## Ca2Te7O16 (C2), temperature: 300
DFT-r2SCAN results
κL along c at 300 K (r2SCAN-BTE): 0.80 W/(m·K)

## SnTi2Al2GeSiO13 (P3), temperature: 300
DFT-r2SCAN results
κL along c at 300 K (r2SCAN-BTE): 7.71 W/(m·K)

## AlCsSb4 (Pnma), temperature: 300
r2SCAN+rVV10 results
κL along c at 300 K (r2SCAN-BTE): 0.73 W/(m·K)

## ordered Mg0.2Zn0.8S (I-4), temperature: 300
r2SCAN+rVV10 results
κL along c at 300 K (r2SCAN-BTE): 20.30 W/(m·K)

## HfRbCsO3 (Pnma), temperature: 300
r2SCAN+rVV10 results
κL along c at 300 K (r2SCAN-BTE): 1.18 W/(m·K)

## PbK3RbGe3 (P-43n), temperature: 300
DFT-r2SCAN results
κL along c at 300 K (r2SCAN-BTE): 0.26 W/(m·K)

## ReSnO3 (R-3), temperature: 300
r2SCAN+rVV10 results
κL along c at 300 K (r2SCAN-BTE): 3.24 W/(m·K)

## TmHO (Pnma), temperature: 300
DFT-r2SCAN results
κL along c at 300 K (r2SCAN-BTE): 14.70 W/(m·K)

## zircon (ZrSiO4), temperature: 300, grain: 20
DFT-r2SCAN results
κL along c at 300 K (r2SCAN-BTE): 24.16 W/(m·K)
experiment: thermal conductivity = 4.8 W/(m K) (zircon, along c, 298 K)

## Sc2CuAgTe4 (R3m), temperature: 300
DFT-r2SCAN results
κL along c at 300 K (r2SCAN-BTE): 1.06 W/(m·K)

## alpha-LiAlO2 (R-3m), temperature: 300, grain: 20
DFT-r2SCAN results
κL along c at 300 K (r2SCAN-BTE): 10.86 W/(m·K)
experiment: LiAlO2 (P41212): thermal conductivity = 13.5 W/(m K) (300 K, experimental value quoted from Ortiz et al.)

## Hf7Pb2O16 (R-3), temperature: 300
DFT-r2SCAN results
κL along c at 300 K (r2SCAN-BTE): 2.48 W/(m·K)

## IrPTe (Pca21), temperature: 300
DFT-r2SCAN results
κL along c at 300 K (r2SCAN-BTE): 34.70 W/(m·K)

## ordered In0.2Al0.8As (I-4m2), temperature: 300
r2SCAN+rVV10 results
κL along c at 300 K (r2SCAN-BTE): 14.22 W/(m·K)

## PdMgF6 (R-3), temperature: 300
DFT-r2SCAN results
κL along c at 300 K (r2SCAN-BTE): 13.00 W/(m·K)

## chalcopyrite BeSiN2 (I-42d), temperature: 300, grain: 20
DFT-r2SCAN results
κL along c at 300 K (r2SCAN-BTE): 204.95 W/(m·K)